Calculated properties

Compound & Space group & Case & observed & Method & Remark & Result \\
\hline
strontium calcium titanium oxide (SrCaTi$_2$O$_6$) & I$\bar{4}$2m, No. 121 & (100) facet, 8.1 Å thick film & - & DFT-PBEsol & - & ionization energy 6.2 eV \\
indium telluride (In$_3$Te$_4$) & R$\bar{3}$m, No. 166 & - & - & rVV10 & - & mean density of states in a window of roughly ±0.4 eV centred on E$_F$ 0.331 states/eV per atom \\
Pt5Sn2 & P4/mmm & Bi substituting for Sn (12-fold site), 12.5% Bi & - & r2SCAN+D3(BJ)-ATM+SOC & - & mean density of states in a window of roughly ±0.4 eV centred on E$_F$ 0.297 states/eV per atom \\
Mg14ZrAl & Amm2 & Au substituting for Mg (site 5 of 7), 1 in 28 & - & AM05 & doubtful: it includes the strain energy of another functional's geometry & ΔE$_{sub}$ -1.1 eV \\
Ir$_2$Co intermetallic & C2/m, No. 12 & (100) facet, 4.7 Å thick film & - & PBEsol+SOC & - & net magnetic moment μ 0.5 μB/atom \\
AlAsGa$_4$Sb$_4$ & R3m, No. 160 & lead atom occupying an aluminum lattice site (Pb$_{\mathrm{Al}}$), on 1 of 4 sublattice sites & - & BEEF-vdW & - & mean density of states in a window of roughly ±0.4 eV centred on E$_F$ 0.105 states/eV per atom \\
calcium nickel silver carbide (Ca$_2$NiAgC) & P4/mmm, No. 123 & neutral missing silver atom (v$_{\mathrm{Ag}}$), 30-atom cell, chemical potentials of the pure elements & - & PET-OMat-S (machine-learned potential) & - & formation energy E$_f$ 0.5 eV \\
strontium mercury oxide (SrHgO$_2$) & R$\bar{3}$m, No. 166 & - & SrHgO2 (P3221): volume 20.14 Å³/atom (diffraction) & SevenNet-l3i5 (machine-learned potential) & - & volume per atom 21 Å³/atom \\
tantalum ruthenium selenide (Ta$_3$RuSe$_8$) & Cm, No. 8 & iodine atom occupying a selenium lattice site (I$_{\mathrm{Se}}$) (site 2 of 4), on 1 of 16 sublattice sites & - & PET-MAD-S 1.6 (machine-learned potential) & doubtful: it includes the strain energy of another functional's geometry & ΔE$_{sub}$ 0.4 eV \\
Ca6Sn2O & Fm-3m & (111) surface, 22.5 Å film & - & DFT-PBEsol & - & E$_{vac}$ − E$_F$ 3.3 eV \\
Fr$_6$Rb$_2$Cu$_5$Ag$_3$ intermetallic & Fmmm, No. 69 & - & - & DFT-PBEsol & - & incompressibility 11 GPa \\
cadmium tin selenide (CdSnSe$_2$) & P$\bar{1}$, No. 2 & - & - & DFT-r2SCAN & - & cell parameter a 4.144 Å; b lattice parameter 7.178 Å; c-axis lattice parameter 10.91 Å \\
strontium tantalum oxide (SrTa$_4$O$_{11}$) & P6$_3$22, No. 182 & manganese atom occupying a tantalum lattice site (Mn$_{\mathrm{Ta}}$) (site 2 of 2), on 1 of 8 sublattice sites & - & TASK & - & net spin magnetization integrated over the cell 2.015 Bohr magnetons; highest spin moment of any atom 2.521 Bohr magnetons \\
BaIrPdO6 & P312 & (11-20) surface, 7.8 Å film & - & DFT-HSE06 & doubtful: the run may have ended in a false, metastable or unconverged electronic or spin state & ionization energy 6.0 eV \\
cesium iron fluoride (CsFeF$_4$) & Pbcm, No. 57 & rubidium atom occupying a cesium lattice site (Rb$_{\mathrm{Cs}}$), on 1 of 4 sublattice sites & - & DFT-r2SCAN & not the ground state; doubtful: it includes the strain energy of another functional's geometry & ΔE$_{sub}$ 0.1 eV \\
ZrTi$_5$ intermetallic & P$\bar{6}$2m, No. 189 & (10$\bar{1}$0) facet, 8.9 Å thick film & - & DFT-PBEsol & - & mean density of states in a window of roughly ±0.2 eV centred on E$_F$ 1.509 states/eV per atom \\